Computed values

Ag₃Au₅ (Cmmm)
functional: r²SCAN+rVV10
mean atomic volume: 17.1 Å³ per atom

Y6SnS4 (Cmcm), (130) surface
functional: RPBE
remark: on (130), next to Y
RPBE energy barrier for dissociative chemisorption of H₂(g): 0.11 eV
RPBE energy of the H₂ dissociation transition state relative to the gas-phase molecule and clean surface: 0.11 eV
final-state energy EFS for H₂ dissociation (adjacent fragments, RPBE): -0.79 eV

ErMo2Al4 (I4/mmm)
functional: DFT-r2SCAN
shear modulus μ: 94 GPa
Young's modulus: 231 GPa

CuAuGa₂O₄ (P6̄m2)
functional: r²SCAN, averaged at 300 K, over all directions
average hole effective mass: 0.73 m_0

Rh7B3 (P63mc)
functional: DFT-r2SCAN
E_f: -0.27 eV per atom

Sr₃Ga₂O₆ (P2₁/c), (011) facet
functional: DFT-r2SCAN
remark: perhaps lowered by a distortion
surface energy: 0.84 J m-2

La3GaO (Pm-3m), (310) surface
functional: r²SCAN+rVV10
electron work function: 2.85 eV

Ta2NbW8 (C2/m)
functional: DFT-r2SCAN
elongation of the equilibrium crystal shape: 1.01
equilibrium crystal shape (ECS) flatness: 1.01
area fraction of the dominant facet family in the Wulff shape: 25.4 %
mean surface energy of the equilibrium morphology: 3.38 J m-2
formation energy E_f of 5 nm NPs: 0.370 eV per atom
sphericity of the Wulff shape: 0.94

Sr₁₆Al₂₄PO₄₈Se₃ (F4̄3m)
functional: DFT-r2SCAN
D_calc: 3.16 g/cm³
energy relative to the most stable decomposition products: 17 meV per atom
E_coh: 6.05 eV per atom
DOS at the Fermi level: 0.17 per eV per atom

orthorhombic CaPbO₃
functional: DFT-HSE06
calculated band gap: 1.71 eV

Pm₁₅AsSe₈O₄₈ (P1)
functional: DFT-r2SCAN
remark: 4f moments left out
magnetization M: 0.00 Bohr magnetons per atom

PbTi2O5 (Pmmn)
functional: r²SCAN+rVV10
shear modulus μ: 38 GPa
Young's modulus: 93 GPa

La₃VO₆ (Cmc2₁)
functional: r²SCAN, with HSE06's ε∞
static relative permittivity: 20.4

RbSmGeSe₄ (P2₁2₁2₁)
functional: DD-r²SCANH
remark: 4f levels left out
calculated band gap: 2.96 eV
measured: band gap = 2.2 eV

Hf₃TiO₈ (I4̄2m), antimony substituting for titanium (Sb_Ti)
functional: the study of a defect (r²SCAN, along one configuration coordinate)
full width at half height of the defect luminescence band at 300 K: 0.68 eV
Huang-Rhys factor of the defect: 18.0

DyPd₇Au₄ (P4/mmm)
functional: DFT-r2SCAN
bulk modulus B0: 157 GPa

ZnP₄O₁₁ (P1̄)
functional: DFT-HSE06
calculated band gap: 6.90 eV

Hf₇Ti₁₆IrO₄₈ (P1)
functional: DFT-r2SCAN
remark: the magnetic order is undecided
magnetization M: 0.01 Bohr magnetons per atom

Sc₃GeN (P4/mbm)
functional: DFT-r2SCAN
elongation of the equilibrium crystal shape: 1.03
equilibrium crystal shape (ECS) flatness: 1
area fraction of the dominant facet family in the Wulff shape: 30 %
mean surface energy of the equilibrium morphology: 1.37 J m-2
formation energy E_f of 5 nm NPs: -1.118 eV per atom
sphericity of the Wulff shape: 0.94

Cu₂SiS₃ (Cmc2₁), (100) facet
functional: the study of adsorption in HSE06+D4 (starting from r²SCAN's structures)
ΔE_ads of S (HSE06-D4): 1.30 eV

TbTi₄N₆ (C2/m)
functional: DFT-r2SCAN
bulk modulus B0: 209 GPa

LiZn₂GaS₄ (I4̄2m)
functional: r²SCAN+rVV10
magnetization M: 0.00 Bohr magnetons per atom

La5PSe4 (I4/mmm)
functional: r²SCAN+rVV10
shear modulus μ: 39 GPa
Young's modulus: 100 GPa

Ba₅OS₄ (I4)
functional: DFT-r2SCAN
D_calc: 4.45 g/cm³
energy relative to the most stable decomposition products: 60 meV per atom
E_coh: 4.92 eV per atom